DFT results

crystal & space group & case & experiment & method & remark & result \\
\hline
Ag$_2$CuAl & #99 & - & - & DFT-PBEsol & - & elastic constant C$_{13}$ 118.6 GPa; elastic constant C$_{33}$ 135.9 GPa; elastic constant C$_{44}$ 75.22 GPa; direction-averaged Drude plasma frequency 7.751 eV; unscreened plasma energy in the basal plane 7.928 eV; intraband plasma energy for polarisation parallel to the c axis 7.384 eV \\
ordered InGaS$_{2.5}$Se$_{0.5}$ & #5 & - & - & MVS & - & electron band mass 0.13 m₀ \\
Cs$_2$SrMnI$_5$Br & #107 & - & - & DFT (LDA) & - & total magnetic moment per atom 0.50 μB per atom \\
InB3As2SbP & Pm & - & - & DFT-HSE06 & - & lowest optical-branch frequency at the BZ center (negative for an imaginary mode) 65.89 cm⁻¹ \\
MgAg$_2$SiTe$_4$ & #121 & biaxially strained by -3% in the (100) plane & - & DFT-PBEsol & - & lowest optical-branch frequency at the BZ center (negative for an imaginary mode) 15.89 cm⁻¹ \\
ordered Mg$_{0.25}$Cd$_{0.5}$Zn$_{0.25}$Te & #25 & - & - & WC & - & E$_{form}$ -0.39 eV atom⁻¹ \\
Hf$_3$ZrO & #221 & - & - & DFT-r2SCAN & - & atomic volume 18.3 A^3/atom \\
Zr$_2$N$_2$Te & #194 & 10 GPa & - & DFT-r2SCAN & - & lowest optical-branch frequency at the BZ center (negative for an imaginary mode) 80.13 cm⁻¹ \\
ordered KAuSe$_{1.5}$S$_{0.5}$ & #38 & keeping the Rb$_2$Au$_2$Se$_3$S lattice & - & HLE17 & - & calculated band gap 1.19 eV \\
eta-AuSn$_4$ & #68 & biaxially strained by +1.6% in the (001) plane & AuSn4 (Ccce): a = 6.516 Å (298 K, Bond X-ray diffractometry, on the paper's own axes); unstrained AuSn4 (η, PtSn4 type, Aea2): density 9.2 g/cm³ & DFT-r2SCAN & - & a-axis lattice constant 6.594 Å; unit-cell parameter b 12.22 Å; c-axis length 6.435 Å; mass per unit volume 8.602 g cm⁻³; average nearest-neighbor distance 2.905 Å; min. Au–1NN distance 2.905 Å \\
NaIBr$_6$ & #148 & - & - & DFT-r2SCAN & without LO-TO splitting & highest phonon wavenumber at q = 0 (without LO–TO splitting) 205 cm⁻¹ \\
ReTiMo2Te8 & Pmm2 & - & - & r²SCAN+rVV10 & without LO-TO splitting & highest phonon wavenumber at q = 0 (without LO–TO splitting) 289 cm⁻¹ \\
Y$_2$RuCoZn & #44 & - & - & PET-OMat-S (machine-learned potential) & without LO-TO splitting & highest phonon wavenumber at q = 0 (without LO–TO splitting) 201 cm⁻¹ \\
Sc$_2$SSe$_2$ & #71 & - & - & vdW-DF-cx & - & hole eff. mass (directional harmonic avg.) 0.298 m₀ \\
Fe$_6$ZnGe & #123 & - & - & DFT-PBEsol & - & elastic constant C$_{13}$ 172.2 GPa; elastic constant C$_{33}$ 219.3 GPa; elastic constant C$_{44}$ 135.8 GPa; highest spin moment of any atom 2.435 μ_B; Poisson's ratio ν$_H$ in the Hill approximation 0.333 \\
ZrNb$_3$C$_3$ & #160 & - & - & DFT-PBEsol & without LO-TO splitting & highest phonon wavenumber at q = 0 (without LO–TO splitting) 673 cm⁻¹ \\
ordered Mg$_{0.75}$Hg$_{0.25}$O & #44 & - & - & DFT-r2SCAN & - & E$_{form}$ -2.18 eV atom⁻¹ \\
silver(I) iodide & #67 & - & - & PET-OMAD-S+D3(BJ) (machine-learned potential) & doubtful: it relaxed to a cell whose proportions differ from the given one's by over 8% & lowest optical-branch frequency at the BZ center (negative for an imaginary mode) -41.23 cm⁻¹ \\
AlB2-type magnesium diboride & #191 & - & formation enthalpy -55.66 kJ/mol (calorimetry) & OFR2 & - & E$_{form}$ -0.18 eV atom⁻¹ \\
potassium hexafluoroplatinate(V) & #148 & - & - & DFT-PBEsol & - & K$_0$ 15 GPa \\
Ti$_3$Os & #71 & - & - & DFT-r2SCAN & - & mass per unit volume 8.793 g cm⁻³; average nearest-neighbor distance 2.629 Å; a-axis lattice constant 3.110 Å; unit-cell parameter b 4.469 Å; c-axis length 9.071 Å; average of the 8 shortest interatomic distances from the Os site 2.660 Å \\
AgZnVS$_4$ & #82 & - & - & DFT-PBEsol & - & elastic constant C$_{44}$ 15.43 GPa; highest Γ-point phonon frequency of the simulation cell 460.2 cm⁻¹; Poisson's ratio ν$_H$ in the Hill approximation 0.328; polycrystalline longitudinal elastic wave velocity v$_l$ 3.571 km s⁻¹; transverse elastic wave velocity in the polycrystal 1.807 km s⁻¹; Θ$_D$ (elastic) 215.8 K \\
SrLuAgSe3 & Cmcm & - & - & DFT-HSE06 & - & calculated band gap 2.25 eV \\
Pd2FeAu & P4/mmm & - & - & EAM (force field) & - & K$_0$ 173 GPa \\